First-principles data

formula; symmetry; case; method; volume [A^3/atom]; measured
NaCuO; #139; (001) in-plane biaxial strain of +1%; DFT-LDA; 14.4; unstrained NaCuO (I4/mmm): volume = 15.27 Å³/atom (diffraction)